r2SCAN+U run on CsMnF4 in P4/mbm finished: volume = 17 Å³/atom [experimental value: CsMnF4 (P4/nmm): volume = 16.66 Å³/atom (diffraction)]
HSE06 hybrid DFT run on lithium orthogermanate in P-421c, no. 114 finished: theoretical least direct gap = 5.90 eV